crystal & space group & system & theory & remark & result & experiment \\
\hline
Ba3Al2MoO9 & P-3m1 & - & PBEsol & - & formation energy -2.8 eV/atom & - \\
CsPdCl3 & C2/m, No. 12 & - & SevenNet-0 (machine-learned potential) & doubtful: it relaxed to a cell whose proportions differ from the given one's by over 8% & formation energy -1.2 eV/atom & - \\
TiRuPt & P63/mmc, No. 194 & - & PBEsol & - & bulk modulus 248 GPa & - \\
Mg6SeTe5 & R3, No. 146 & +2% biaxial strain in the (10-10) plane & PBEsol & - & volume 33 Å³/atom & - \\
epsilon1-Cu3Ge & Pmmn & +3% biaxial strain in the (010) plane, other dimensions held & PBEsol & without LO-TO splitting & highest zone-center phonon frequency 205 cm-1 & - \\
BeOsGe & I4mm, No. 107 & - & PBEsol & without LO-TO splitting & highest zone-center phonon frequency 484 cm-1 & - \\
Ag2CuAsTe4 & I-4, No. 82 & -1% biaxial strain in the (110) plane & PET-OMAD-S (machine-learned potential) & - & lowest optical phonon at the zone centre (negative if imaginary) 16.30 cm⁻¹ & - \\
Z phase (NbCrN) & - & -1% uniaxial strain along [001] & HSE06 & - & volume 11 Å³/atom & unstrained NbCrN (P4/nmm): volume = 11.36 Å³/atom (diffraction) \\
Si5C4Ge & I-4, No. 82 & - & r2SCAN & - & lattice constant a 7.237 Å; lattice constant c 4.598 Å; density 3.601 g/cm³; mean distance to the nearest neighbour 1.950 Å & - \\
Zr4CN2 & I4/mmm & - & HSE06 & - & density of states within about 0.2 eV of the Fermi level 0.386 states/eV per atom & - \\
Mo2RhCu & Pmmm, No. 47 & on the lattice of Mo2RhPt & PBEsol & - & density of states within about 0.2 eV of the Fermi level 0.692 states/eV per atom; mean Fermi velocity 4.405 10⁵ m/s; Drude plasma energy (mean over directions) 6.257 eV; resistivity times mean free path, ρλ (mean over directions) 7.718 10⁻¹⁶ Ω m² & - \\
K2YO6I & Fm-3m, No. 225 & - & TASK & - & computed smallest direct gap 3.645 eV & - \\
Na2CoO2 & R-3m, No. 166 & - & PBEsol & - & volume 14 Å³/atom & - \\
Tl2GeCl5Br & I4mm, No. 107 & - & HSE06 & - & volume 29 Å³/atom & - \\
NiAs-type magnesium telluride & - & - & HSE06 & doubtful: it includes the strain energy of another functional's geometry & energy relative to the zinc blende structure 50.55 meV/atom & - \\
Ca3MgCuAg & I4/mmm, No. 139 & - & BEEF-vdW & - & volume 27 Å³/atom & - \\
InAlP2 & P3m1, No. 156 & +1.5% biaxial strain in the (0001) plane & PBEsol+D3(BJ) & - & volume 23 Å³/atom & - \\
AuCuZn4 & C2/m, No. 12 & - & r2SCAN & - & volume 14 Å³/atom & - \\
InGa4Sb5 & R3m, No. 160 & +2.4% biaxial strain in the (0001) plane & PBEsol & - & volume 31 Å³/atom & - \\
MgLa4Al & P4/mmm, No. 123 & - & PBEsol & - & Drude plasma energy (in the basal plane) 4.179 eV; Drude plasma energy (along c) 2.405 eV; resistivity times mean free path, ρλ (mean over directions) 13.20 10⁻¹⁶ Ω m²; resistivity times mean free path, ρλ (in the basal plane) 10.54 10⁻¹⁶ Ω m²; resistivity times mean free path, ρλ (along c) 26.64 10⁻¹⁶ Ω m² & - \\
rock-salt thallium monobromide & Fm-3m, No. 225 & - & PBEsol & without LO-TO splitting & highest zone-center phonon frequency 60 cm-1 & TlBr (Pm-3m): zone-centre TO phonon = 43 cm⁻¹ (infrared reflectivity oscillator fit) \\
Mn2InSbO6 & R3, No. 146 & - & r2SCAN & not the ground state & net magnetic moment 1.0 μB/atom & - \\
Ta2W3CN4 & P3m1 & - & PBEsol & - & phonon-limited resistivity at 300 K 44 μΩ cm & - \\
Ba2Zn4Bi3P & C222, No. 21 & -1.5% biaxial strain in the (001) plane & SOGGA & doubtful & density of states within about 0.2 eV of the Fermi level 0.243 states/eV per atom; energy relative to the unstrained cell 4.461 meV/atom & - \\